Simulation summary

formula; space group; system; functional; result; lab value
trigonal AsAlNSb; #156; -; PBE; "density 4.651 g/cm³; mean distance to the nearest neighbour 2.187 Å; lattice constant a 4.055 Å; lattice constant c 5.960 Å; mean distance from the As site to its 3 nearest neighbours 2.352 Å"; -
hexagonal ZnTe; #186; -; PBE; volume 30 Å³/atom; volume = 27.59 Å³/atom (diffraction)
monoclinic beryllium zinc telluride BeZn3Te4; #8; +2% uniaxial strain along [001]; MACE-MPA-0 (machine-learned potential); volume 28 Å³/atom; -
cubic ordered Rb0.5K0.5MgF3; #225; -; PBE; bulk modulus 66 GPa; -
tetragonal ordered Zr0.5Ti0.5N; #123; -; PBEsol; "elastic constant C13 121.9 GPa; elastic constant C44 137.3 GPa; Poisson's ratio (Hill average) 0.244; longitudinal speed of sound in a polycrystal 8.823 km/s; transverse speed of sound in a polycrystal 5.135 km/s; elastic Debye temperature 770.0 K"; -
hexagonal diamond Si; P63/mmc; -; LDA; volume 20 Å³/atom; Si (Fd-3m): volume = 20.02 Å³/atom (diffraction)
cubic lead tin oxide Pb3SnO; #221; -; MACE-MPA-0 (machine-learned potential); "shear modulus (Hill average) 17.32 GPa; Young's modulus (Hill average) 47.68 GPa; elastic constant C11 98.33 GPa; elastic constant C12 47.21 GPa; elastic constant C44 13.29 GPa"; -
trigonal zinc tin nitride ZnSnN2; #156; -; PET-OMat-S (machine-learned potential); volume 14 Å³/atom; -